Calculated properties

trigonal RbKPb$_{2}$As$_{2}$ (P3m1, trigonal), Ba atom occupying a Rb lattice site (Ba$_\text{Rb}$), 1/4 substitution / HLE17 / computed maximum bandgap in the neighbourhood of the Fermi energy: 0.667 eV / computed highest occupied to lowest unoccupied eigenvalue gap: 0.000 eV
monoclinic ordered ZrS$_{0.4}$Se$_{1.6}$ (C2/m, monoclinic) / PBEsol0 / computed maximum bandgap in the neighbourhood of the Fermi energy: 1.673 eV / computed highest occupied to lowest unoccupied eigenvalue gap: 1.673 eV
cinnabar CdTe / TASK / computed maximum bandgap in the neighbourhood of the Fermi energy: 1.255 eV / computed highest occupied to lowest unoccupied eigenvalue gap: 1.255 eV [experiment: CdTe (zinc blende, F-43m): band gap = 1.47 eV (298 K)]
CuInSnS$_{4}$ thiospinel (Imma, orthorhombic), Si atom occupying an In lattice site (Si$_\text{In}$), 1/4 substitution / HSE06 hybrid DFT / computed maximum bandgap in the neighbourhood of the Fermi energy: 1.147 eV / computed highest occupied to lowest unoccupied eigenvalue gap: 0.000 eV [experiment: undoped CuInSnS4 (alloy, Fd-3m): band gap = 1.58 eV (80 K, photoluminescence)]
3R beta-CuCNS (R3m, rhombohedral), vanadium atom occupying a Cu lattice site, 12.5% V-doped / GGA-PBEsol / computed maximum bandgap in the neighbourhood of the Fermi energy: 0.435 eV / computed highest occupied to lowest unoccupied eigenvalue gap: 0.000 eV [experiment: undoped CuCNS (beta, hexagonal (rhombohedral), R3m): band gap = 3.6 eV (powder, UV-visible absorption)]
monoclinic KB$_{3}$H$_{8}$ (P2$_{1}$/m, monoclinic), C atom occupying a B lattice site (C$_\text{B}$) (4-fold site), 1/12 substitution / mBJ / computed maximum bandgap in the neighbourhood of the Fermi energy: 4.551 eV / computed highest occupied to lowest unoccupied eigenvalue gap: 4.551 eV
Ba2LaTaO6 (R-3), Cr substituting for Ta, 1 in 4 / GGA-PBEsol (remark: doubtful) / computed maximum bandgap in the neighbourhood of the Fermi energy: 1.401 eV
tetragonal AgIn$_{3}$Sb$_{2}$Te$_{2}$ (P$\bar{4}$m2, tetragonal) / HSE06 hybrid DFT / computed maximum bandgap in the neighbourhood of the Fermi energy: 0.421 eV / computed highest occupied to lowest unoccupied eigenvalue gap: 0.421 eV
orthorhombic ordered Si$_{0.5}$Ge$_{0.5}$ (Cmc2$_{1}$, orthorhombic), Sb atom occupying a Ge lattice site (Sb$_\text{Ge}$) (next to 3 Ge and 1 Si), 1/18 substitution / HSE06 hybrid DFT / computed maximum bandgap in the neighbourhood of the Fermi energy: 0.698 eV / computed highest occupied to lowest unoccupied eigenvalue gap: 0.000 eV [experiment: Si0.5Ge0.5 (alloy, amorphous): optical gap = 1.45 eV (film, hydrogenated a-Si,Ge:H, about 50 at.% Ge, glow discharge, Tauc plot)]
triclinic W$_{3}$MoS$_{3}$Te$_{5}$ (P1, triclinic), neutral H at an interstitial site (H$_\text{i}$), cell size N$_{atoms}$ = 24 / r²SCAN+rVV10 / computed maximum bandgap in the neighbourhood of the Fermi energy: 0.290 eV / computed highest occupied to lowest unoccupied eigenvalue gap: 0.000 eV
trigonal BaRhSbO$_{6}$ (P312, trigonal), Pd atom occupying a Rh lattice site (Pd$_\text{Rh}$), 1/6 substitution / HSE06 hybrid DFT / computed maximum bandgap in the neighbourhood of the Fermi energy: 0.836 eV / computed highest occupied to lowest unoccupied eigenvalue gap: 0.000 eV / total spin magnetic moment of the cell: 11 μB / maximum atom-resolved spin moment: 1.157 μB
rhombohedral Ga$_{3}$As$_{2}$Sb (R3, rhombohedral) / PBE0 / computed maximum bandgap in the neighbourhood of the Fermi energy: 1.135 eV / computed highest occupied to lowest unoccupied eigenvalue gap: 1.135 eV
tetragonal Ba$_{3}$InS$_{4}$Cl (I4/mcm, tetragonal), neutral O at an interstitial site (O$_\text{i}$), cell size N$_{atoms}$ = 36 / HSE06 hybrid DFT / computed maximum bandgap in the neighbourhood of the Fermi energy: 3.914 eV / computed highest occupied to lowest unoccupied eigenvalue gap: 3.914 eV
tetragonal AgGaTe$_{2}$ (I$\bar{4}$2d, tetragonal), Nb atom occupying an Ag lattice site (Nb$_\text{Ag}$), 25% Nb-doped / HSE03 / computed maximum bandgap in the neighbourhood of the Fermi energy: 0.322 eV / computed highest occupied to lowest unoccupied eigenvalue gap: 0.130 eV [experiment: undoped AgGaTe2 (chalcopyrite, I-42d): band gap = 1.31 eV (300 K, direct)]
rhombohedral ordered Ba$_{0.5}$Sr$_{0.5}$Te (R$\bar{3}$m, rhombohedral), neutral Ba self-interstitial (Ba$_\text{i}$), cell size N$_{atoms}$ = 28 / r2SCAN meta-GGA / computed maximum bandgap in the neighbourhood of the Fermi energy: 2.032 eV / computed highest occupied to lowest unoccupied eigenvalue gap: 0.000 eV
monoclinic SrAuO$_{2}$ (C2/m, monoclinic), S atom occupying an O lattice site (S$_\text{O}$) (4-fold site), 1/12 substitution / DD-RSH-CAM / computed maximum bandgap in the neighbourhood of the Fermi energy: 3.380 eV / computed highest occupied to lowest unoccupied eigenvalue gap: 3.380 eV
tetragonal Ca$_{4}$Sb$_{2}$S (I$\bar{4}$2d, tetragonal), neutral Sb vacancy (V$_\text{Sb}$), cell size N$_{atoms}$ = 28 / r²SCAN+D3(BJ)-ATM / computed maximum bandgap in the neighbourhood of the Fermi energy: 0.841 eV / computed highest occupied to lowest unoccupied eigenvalue gap: 0.000 eV
wolframite-type ScTaO4 (P2/c), Mn substituting for Ta, 1 in 8 / vdW-DF-C09 / computed maximum bandgap in the neighbourhood of the Fermi energy: 0.933 eV / computed highest occupied to lowest unoccupied eigenvalue gap: 0.164 eV
orthorhombic Al$_{2}$B$_{3}$N$_{5}$ (Imm2, orthorhombic), Ga atom occupying a B lattice site (Ga$_\text{B}$) (site 2 of 2), 6.67% Ga-doped / GGA-PBEsol (remark: doubtful: the cell isn't fully relaxed) / computed maximum bandgap in the neighbourhood of the Fermi energy: 3.024 eV / computed highest occupied to lowest unoccupied eigenvalue gap: 3.024 eV
monoclinic ZrSn$_{3}$S$_{4}$Se$_{4}$ (C2/m, monoclinic), As atom occupying a S lattice site (As$_\text{S}$) (next to 3 Sn), 12.5% As-doped / HSE06 hybrid DFT / computed maximum bandgap in the neighbourhood of the Fermi energy: 0.439 eV / computed highest occupied to lowest unoccupied eigenvalue gap: 0.000 eV
tetragonal K$_{3}$VO$_{8}$ (I$\bar{4}$2m, tetragonal) / rev-vdW-DF2 / computed maximum bandgap in the neighbourhood of the Fermi energy: 1.832 eV / computed highest occupied to lowest unoccupied eigenvalue gap: 1.048 eV
tetragonal Ga$_{2}$Te$_{5}$ (I4/m, tetragonal), Co atom occupying a Te lattice site (Co$_\text{Te}$) (4-fold site), 1/20 substitution / DD-r²SCANH / computed maximum bandgap in the neighbourhood of the Fermi energy: 1.220 eV / computed highest occupied to lowest unoccupied eigenvalue gap: 1.220 eV / total spin magnetic moment of the cell: 1 μB / maximum atom-resolved spin moment: 1.407 μB [experiment: Ga2Te5 (I4/m): smallest direct gap = 1.36 eV (film, optical absorption corrected for scattering)]
rhombohedral WMoS$_{3}$Te (R3m, rhombohedral), Bi atom occupying a Te lattice site (Bi$_\text{Te}$), 1/4 substitution / GGA-PBEsol (remark: doubtful: the moment doesn't fit the electron count, so bands are partly filled on this k-mesh) / computed maximum bandgap in the neighbourhood of the Fermi energy: 0.289 eV / computed highest occupied to lowest unoccupied eigenvalue gap: 0.000 eV
thortveitite-type Y$_{2}$Si$_{2}$O$_{7}$, Fe atom occupying a Si lattice site (Fe$_\text{Si}$), 1/6 substitution / DD-r²SCANH / computed maximum bandgap in the neighbourhood of the Fermi energy: 3.689 eV / computed highest occupied to lowest unoccupied eigenvalue gap: 3.689 eV / total spin magnetic moment of the cell: 4 μB / maximum atom-resolved spin moment: 3.477 μB